## monoclinic Ho2CrO2S4 in P2_1/m
r2SCAN+rVV10 results
remark: 4f levels left out
computed energy gap: 0.00 eV

## Hf2Fe9Ge4Si2 in R-3m
DFT-r2SCAN results
net magnetization: 0.50 Bohr magnetons per atom

## monoclinic Cr4Sb2P3 in Pm
r2SCAN+rVV10 results
remark: the magnetic order is undecided
net magnetization: 0.15 Bohr magnetons per atom

## triclinic WP2Se7 in P-1
r2SCAN+rVV10 results
ΔH_f: -0.17 eV atom⁻¹

## rhombohedral NaClF2 in R-3m
derived from G0W0 from HSE06 results
G0W0 correction to the HSE06 band gap: 3.24 eV

## orthorhombic Na6Li5Cu3SnTe9 (111) in C222_1
DFT-r2SCAN results
remark: perhaps lowered by a distortion
surface energy: 0.36 J/m²

## ZnNiSb2S5 in P3m1
r2SCAN+rVV10 results
mass density: 4.56 g/cc
energy above the convex hull of competing phases: 99 meV per atom
E_coh: 3.47 eV atom⁻¹
N(E_F): 0.19 per eV per atom

## K2LiSb3O9 in P-3
DFT-HSE06 results
computed smallest valence-to-conduction band separation at the same k-point: 4.81 eV

## Ca2SiO4 in C2/c
DFT-r2SCAN results
shear modulus: 51 GPa
E: 130 GPa
measured: Ca2SiO4 (phase not stated): Young's modulus 140 GPa

## tetragonal CaGeO3 in I4
the learned potential PET-MAD, at its own relaxed structure and not DFT's results
equilibrium volume predicted by a machine-learned interatomic potential: 19.34 Å³ per atom
formation energy ΔE_f with structures relaxed and evaluated by a machine-learned interatomic potential: -2.382 eV atom⁻¹
formation energy with respect to competing phases, with relaxations and energies from the same ML interatomic potential: 158 meV per atom
measured: CaGeO3 (P-1): formation enthalpy -1280 kJ/mol (298 K, thermochemical tables); CaGeO3 (Pnma): volume 10.32 Å³/atom (diffraction)

## D019 Fe3Ge in P63/mmc
DFT-r2SCAN results
ΔH_f: -0.04 eV atom⁻¹

## triclinic Zr7O8N4 in P1
GW (G0W0 from r2SCAN) results
computed energy gap: 4.34 eV